Computed values

Formula; Symmetry; Case; Functional; Remark; Result; observed
Hf2ZrSnS8; I-42m; -; DFT-PBEsol; -; computed band gap 0.88 eV; -
ScGaO3; R3c; (0001)-plane biaxial strain: +2%; DFT-r2SCAN; -; computed smallest direct gap 3.846 eV; -
D8m pentamolybdenum trisilicide; -; (110)-plane biaxial strain: +3%; DFT-PBEsol; -; "lattice constant a 9.663 Å; lattice constant c 5.016 Å; density 8.009 g/cm³; mean distance to the nearest neighbour 2.526 Å; shortest distance from Mo to its first shell of neighbours 2.501 Å; longest distance from Mo to its first shell of neighbours 3.305 Å"; "unstrained Mo5Si3 (D8m, I4/mcm): a = 9.643, c = 4.91 Å; unstrained Mo5Si3 (tetragonal T1, I4/mcm): density = 8.21 g/cm³ (from lattice constants, X-ray)"
Ag9InBi2; P-6m2; -; revPBE; -; density of states within about 0.4 eV of the Fermi level 0.323 states/eV per atom; -
niningerite (magnesium sulfide); -; -; DFT-PBEsol; -; "lattice constant a 5.180 Å; density 2.694 g/cm³; mean distance to the nearest neighbour 2.590 Å; shortest distance from S to its first shell of neighbours 2.590 Å; longest distance from S to its first shell of neighbours 2.590 Å"; a = 5.203 Å (powder, X-ray diffraction), density = 2.68 g/cm³ (pycnometry)
MgCd2ZnO4; P3m1; -; MACE-MPA-0 (machine-learned potential); without LO-TO splitting; highest zone-center phonon 559 cm⁻¹; -
β-gallium oxide; -; -; SevenNet-0+D3(BJ) (machine-learned potential); -; bulk modulus 159 GPa; bulk modulus = 185 GPa (β, single crystal)
Na4AgCl5; Immm; -; GLLB-SC; -; electron effective mass 0.64 electron masses; -